Simulation summary

Calculations on PbSrNBr in R3m, rhombohedral with HSE06 yield an onset of strong absorption (10 per μm) of 3.170 eV, a reflectance at 589 nm of 20.94 %, a refractive index at 589 nm of 2.688, an extinction coefficient at 589 nm of 0.000, a refractive index at 193 nm of 1.945 and an extinction coefficient at 193 nm of 2.010.
Calculations on NbMo2S3Se3 in P3m1 (+1% uniaxial strain along [1-100], other dimensions held) with r2SCAN-L yield a theoretical band gap of 0.00 eV.
Calculations on LiMnAsO in Pmma with WC yield a density of states within about 0.4 eV of the Fermi level of 0.164 states/eV per atom and a largest spin moment on one atom of 2.305 μB.
Calculations on WPd$_2$Se$_6$ in C2/m, monoclinic with rev-vdW-DF2 yield a density of states within about 0.2 eV of the Fermi level of 0.665 states/eV per atom.
Calculations on Al2Ti2O7 in C2/c (+2.25% uniaxial strain along [001], other dimensions held) with HSE12 yield a theoretical smallest direct gap of 5.894 eV.
Calculations on C$_2$H$_5$Cl in P2$_1$/c, monoclinic (under 3 GPa pressure) with rVV10 yield a volume of 8.5 Å³/atom. When C2H5Cl (P21/c) at ambient pressure is measured, the volume is 10.85 Å³/atom (100 K, diffraction).
Calculations on BaSr$_5$O$_6$ in C2/m, monoclinic with r²SCAN yield a volume of 17.9 Å³/atom.
Calculations on yttrium(III) selenide (Y$_2$Se$_3$) in Ia$\bar{3}$, cubic with MACE-MPA-0 (machine-learned potential) yield a shear modulus (Hill average) of 22.10 GPa, a Young's modulus (Hill average) of 57.65 GPa, an elastic constant C11 of 75.94 GPa, an elastic constant C12 of 35.72 GPa, an elastic constant C44 of 23.53 GPa and a Poisson's ratio (Hill average) of 0.304.
With r²SCAN, we obtain for InSnSb in F-43m a volume of 30.9 Å³/atom.
Calculations on FeMn$_2$Si$_2$ in Immm, orthorhombic with HSE06 (remark: doubtful: it relaxed to a cell whose proportions differ from the given one's by over 8%) yield a net moment of 1.92 μB/atom.
Calculations on ZrCoGa$_2$ in Cmcm, orthorhombic with PBEsol yield a density of states within about 0.2 eV of the Fermi level of 0.510 states/eV per atom, a shear modulus (Hill average) of 75.70 GPa, a Young's modulus (Hill average) of 194.7 GPa, a Poisson's ratio (Hill average) of 0.286, a longitudinal speed of sound in a polycrystal of 5.601 km/s and a transverse speed of sound in a polycrystal of 3.066 km/s.
Calculations on NiAs-type niobium monosulfide with LDA yield a volume of 14.8 Å³/atom. Experiment gives it a volume of 15.42 Å³/atom (diffraction).